Simulation summary

ThI3Cl (P-1)
functional: HSE06 hybrid DFT
calculated minimum vertical gap between the valence and conduction bands: 3.40 eV

orthorhombic KCaMoF5 (Pmmm, orthorhombic)
functional: HSE06 hybrid DFT
calculated minimum vertical gap between the valence and conduction bands: 2.48 eV
ρ: 2.77 g/cc

hexagonal Nd2Tl (P63/mmc, hexagonal)
functional: DFT (PBE)
volume per atom: 31.4 Å³ per atom
observed: volume = 29.98 Å³/atom (diffraction)

monoclinic MgAs4 (P21/c, monoclinic)
functional: r2SCAN+rVV10
calculated energy band gap: 0.28 eV